First-principles data

## MgZn5O6 [C222], -1.6% biaxial strain in the (010) plane
DFT (PBEsol) results
atomic volume: 11.7 Å³ per atom

## Ag$_2$ZnSiSeTe$_3$ [Cm]
DFT (PBEsol) results
atomic volume: 27.6 Å³ per atom

## CV$_2$ [P$\bar{3}$m1], (11$\bar{2}$0) in-plane biaxial strain of -1%
GFN1-xTB (tight binding) results
atomic volume: 10.7 Å³ per atom
experimental value: unstrained CV2 (Pbcn): volume = 10.99 Å³/atom (diffraction)

## TaNbCo$_4$Mo$_2$ [P$\bar{4}$m2], (001) in-plane biaxial strain of +1%
DFT (PBEsol) results
atomic volume: 13.2 Å³ per atom

## Ta$_5$CN$_4$ [R$\bar{3}$m]
DFT-LDA results
atomic volume: 10.5 Å³ per atom

## Y$_2$Cu$_2$Te [P$\bar{6}$m2]
PET-OMat-S (machine-learned potential) results
atomic volume: 23.3 Å³ per atom

## Ti$_2$P$_2$O$_9$ [P2$_1$/c], +1.6% strain applied along the [010] axis
HSE06 hybrid DFT results
atomic volume: 15.6 Å³ per atom
experimental value: unstrained Ti2P2O9 (P-1): volume = 14.88 Å³/atom (diffraction)

## purple plague (AuAl$_2$) [Fm$\bar{3}$m], -1% strain applied along the [110] axis
DFT (PBEsol) results
atomic volume: 18.0 Å³ per atom
experimental value: unstrained AuAl2 (Fm-3m): volume = 18.00 Å³/atom (diffraction)

## PtZn8 [I4/mmm]
r2SCAN meta-GGA results
atomic volume: 14.0 Å³ per atom

## YCoGa$_5$ [P4/mmm], (001) in-plane biaxial strain of +1.5%
r2SCAN meta-GGA results
atomic volume: 17.3 Å³ per atom

## Mo$_3$Co$_4$Ni$_5$ [P4/mmm], -1.5% strain applied along the [110] axis
EAM (force field) results
remark: doubtful
atomic volume: 12.0 Å³ per atom

## Pb$_5$S$_3$SeTe [R3m]
DFT (PBEsol) results
atomic volume: 27.7 Å³ per atom

## PtAu [Cmmm]
r2SCAN meta-GGA results
atomic volume: 16.5 Å³ per atom

## Cl [Pbca], at p = 6 GPa
r2SCAN+rVV10 results
atomic volume: 20.6 Å³ per atom
experimental value: Cl (Cmce) at ambient pressure: volume = 28.86 Å³/atom (113 K, diffraction)

## Co$_3$Cu [P$\bar{6}$m2], (0001) in-plane biaxial strain of -1.6%
MEAM (force field) results
atomic volume: 11.1 Å³ per atom

## TlNiAlF$_6$ [P312], (0001) in-plane biaxial strain of +2.4%
r2SCAN meta-GGA results
atomic volume: 15.6 Å³ per atom